Simulation summary

In experiments on GaAs (F-43m), the formation enthalpy is -17 kcal/mol, or -0.369 eV/atom (298 K). We ran optB88-vdW on zinc-blende GaAs (F-43m) and found that its formation energy per atom is -0.35 eV per atom.
When Na2SrGeS4 (R3c) is calculated with DFT-r2SCAN, the formation energy per atom is -1.38 eV per atom.
We ran HSE06+D3 on intermetallic VAu₂ (Cmcm, #63) and found that its formation energy per atom is -0.26 eV per atom.
As measured, GeP (C2/m) has a formation enthalpy of -21 kJ/mol (298.15 K). We ran PBE+D3 on monoclinic GeP (C2/m, #12) and found that its formation energy per atom is -0.02 eV per atom.
In experiments on CsPbI3 (Pnma), the formation enthalpy is -538.9 kJ/mol (solution calorimetry in DMSO). We ran r2SCAN+rVV10 on yellow-phase CsPbI₃ and found that its formation energy per atom is -1.20 eV per atom.
In experiments on Co2MnSi (Fm-3m), the formation enthalpy is -169.6 kJ/mol (powder, 298 K, high-temperature direct synthesis calorimetry). We ran optB88-vdW on Heusler Co2MnSi (Fm-3m) and found that its formation energy per atom is -0.38 eV per atom.
We ran HSEsol on Cs2 In2 O16 Te6 (P1̄, #2) and found that its formation energy per atom is -1.31 eV per atom.
We ran BLYP on BaSm₂ZnO₅ (barium samarium zinc oxide) (Pnma, #62) and found that its formation energy per atom is -2.89 eV per atom.
We ran PBE0 on β-LiGaO₂ and found that its formation energy per atom is -2.13 eV per atom.
Measurements on Lu2O3 (Ia-3) find a formation enthalpy of -1878.2 kJ/mol (298.15 K). When bixbyite Lu₂O₃ is calculated with BEEF-vdW, the formation energy per atom is -3.57 eV per atom.
When KY(TeO3)2 (Pnma) is calculated with rVV10, the formation energy per atom is -2.04 eV per atom.
When cubic perovskite CsSnCl₃ is calculated with HSE06+D3, the formation energy per atom is -1.64 eV per atom.
We ran vdW-DF3-opt2 on Ba1 O1 S1 Zn1 (Cmcm, #63) and found that its formation energy per atom is -1.96 eV per atom.
When P2 S8 Zn3 (P4̄n2, #118) is calculated with optB86b-vdW, the formation energy per atom is -0.49 eV per atom.
We ran PBE+D3 on Mn2Al3Si3O11(OH)3 (P21/m) (remark: D3 may have made this false) and found that its formation energy per atom is -2.37 eV per atom.
In the lab, GeS (Pnma) shows a formation enthalpy of -0.369 eV/atom (298 K). When orthorhombic GeS (Pnma) is calculated with r2SCAN-L, the formation energy per atom is -0.28 eV per atom.